Calculated properties

Task: estimate the PBE result for ordered Sc0.6In0.2Ga0.2N in #160.
Answer: calculated min. direct gap 1.728 eV

Task: estimate the PBEsol result for Ti4Al3Ru in #229 (remark: doubtful: the cell is unstable against strain in DFT).
Answer: second-order elastic constant C11 115.8 GPa, second-order elastic constant C12 153.8 GPa and second-order elastic constant C44 80.46 GPa

Task: estimate the SevenNet-0 (machine-learned potential) result for TaSbO5 in #107.
Answer: lowest q = 0 optical phonon frequency ν_opt (minus sign if imaginary) -127.3 cm^-1

Q: What does r2SCAN give for half-Heusler ScAuSn (-1.5% uniaxial strain along [001])?
A: The calculated bandgap is 0.16 eV.

Q: What does LDA give for Sc2AlN3 in Immm?
A: The calculated bandgap is 0.40 eV.

Q: What does rev-vdW-DF2 give for GeF2 in #19 (+1% biaxial strain in the (100) plane, other dimensions held)?
A: The effective mass of electrons is 1.20 m₀.

Q: What does PBE give for a 2D sheet of VSn2S6 (+1% biaxial strain in its plane) (remark: doubtful)?
A: The vacuum work function is 5.91 eV.

Task: estimate the rSCAN result for Mn3Co3GaGe in #99.
Answer: D(E) averaged from about 0.2 eV below to about 0.2 eV above EF 0.795 states/eV per atom, electron spin polarization in an energy window around EF -16.07 % and maximum local spin moment 2.903 μB

Q: What does MACE-MPA-0 (machine-learned potential) give for Ag2PbSnO4 in #164 (at 4 GPa)?
A: The cell volume per atom is 16.4 Å3/atom.

Task: estimate the PBEsol result for K2MnCoF6 in #123 (remark: not the ground state).
Answer: D(E) averaged from about 0.2 eV below to about 0.2 eV above EF 0.542 states/eV per atom, electron spin polarization in an energy window around EF -72.41 %, modulus of rigidity (Hill average) 28.67 GPa, isotropic Young's modulus in the Voigt–Reuss–Hill (VRH) scheme 76.14 GPa, second-order elastic constant C11 120.6 GPa and second-order elastic constant C12 60.02 GPa

Task: estimate the rigid-ion Morse (force field) result for GeO2 in #12 (remark: doubtful: it relaxed to a cell whose proportions differ from the given one's by over 8%).
Answer: bulk elastic modulus 101 GPa
As measured, GeO2 (rutile, P42/mnm) has a bulk modulus of 265 GPa (single crystal, isothermal, K' assumed 4, diamond anvil cell XRD).

Task: estimate the PBE result for SiO2 in #180 (-0.5% uniaxial strain along [0001]).
Answer: cell volume per atom 14.0 Å3/atom
In the lab, unstrained SiO2 (P6222) shows a volume of 13.23 Å³/atom (diffraction).

Q: What does PBE give for HfSiO4 in #65 (+1.5% uniaxial strain along [001]) (remark: without LO-TO splitting)?
A: The ω_max(Γ) is 829 cm^-1.
Measurements on unstrained HfSiO4 (I41/amd) find a highest zone-centre phonon of 1018 cm⁻¹ (Raman spectroscopy).

Q: What does SevenNet-l3i5 (machine-learned potential) give for PtNi3GeSi3 in #6?
A: The cell volume per atom is 13.3 Å3/atom.

Q: What does PET-OMat-S (machine-learned potential) give for Ti6GaSb in #187?
A: The E_f is -0.33 eV/atom.

Q: What does r2SCAN give for Ag3Pt in Pm-3m (+2.25% biaxial strain in the (001) plane, other dimensions held)?
A: The average nearest-neighbor distance is 2.900 angstrom, the smallest first-neighbour distance of silver is 2.900 angstrom and the largest Ag–ligand distance in the first coordination shell is 2.932 angstrom.

Task: estimate the PBE result for a sheet of ScNbSe6 (on the lattice of LuNbSe6) (remark: doubtful).
Answer: vacuum work function 5.63 eV

Q: What does PET-OMat-S (machine-learned potential) give for ordered Cd0.5Hg0.5Se0.5Te0.5 in #25?
A: The E_f is -0.35 eV/atom.

Q: What does r2SCAN give for In3GaNSb3 in #38?
A: The E_f is -0.02 eV/atom.

Task: estimate the PBE result for AlB3N2P2 in #160 (at 9 GPa).
Answer: effective mass of electrons 0.40 m₀

Q: What does rigid-ion Morse (force field) give for BaZrTi2O7 in #74?
A: The bulk elastic modulus is 162 GPa.

Task: estimate the PBE result for AuCuSn2 in #164.
Answer: bulk elastic modulus 76 GPa

Q: What does LDA give for SnCd2Se2Te in P3m1 (at 6 GPa)?
A: The D(E) averaged from about 0.2 eV below to about 0.2 eV above EF is 0.140 states/eV per atom.

Task: estimate the PBEsol result for ordered Mg0.5Zn0.5GeO3 in #146 (+2% biaxial strain in the (0001) plane).
Answer: E(ε) − E(0) 9.797 meV atom⁻¹ and avg. in-plane stress (+ = tension) 8.229 GPa

Q: What does r2SCAN give for TiNbCo4 in #166 (+2.25% shear strain between [1-100] and [0001])?
A: The calculated bandgap is 0.00 eV.

Task: estimate the PET-MAD-S 1.6 (machine-learned potential) result for a 2D sheet of WSeTe (+0.5% uniaxial strain along a shortest lattice vector).
Answer: E(ε) − E(0) 0.202 meV atom⁻¹ and uniaxial stress as force per unit width (positive for tension) 0.380 N/m

Q: What does LDA give for ScGaN2 in R-3m (-1.5% uniaxial strain along [11-20]) (remark: doubtful)?
A: The effective mass of electrons is 0.49 m₀.

Q: What does r2SCAN+rVV10 give for O3-NaVS2 in #166 (remark: not the ground state)?
A: The magnetic moment is 0.50 μB per atom.

Q: What does PBEsol give for ordered Ga0.875Al0.125P in #156 (-1% biaxial strain in the (0001) plane)?
A: The perpendicular strain ε⊥ along the (0001) normal is 0.407 %.

Q: What does r2SCAN give for Pt2RuNiSi4 in Pm (remark: doubtful: the cells may be in different spin or electronic states, so their differences needn't come from the stated change)?
A: The D(E) averaged from about 0.2 eV below to about 0.2 eV above EF is 0.261 states/eV per atom.

Task: estimate the PBE+D3(BJ)+SOC result for Sn2CGe in #115 (at 4 GPa).
Answer: D(E) averaged from about 0.2 eV below to about 0.2 eV above EF 0.155 states/eV per atom and average Fermi velocity 3.739 10⁵ m/s

Q: What does AM05 give for FeNi2 in Cmmm?
A: The E_f is -0.06 eV/atom.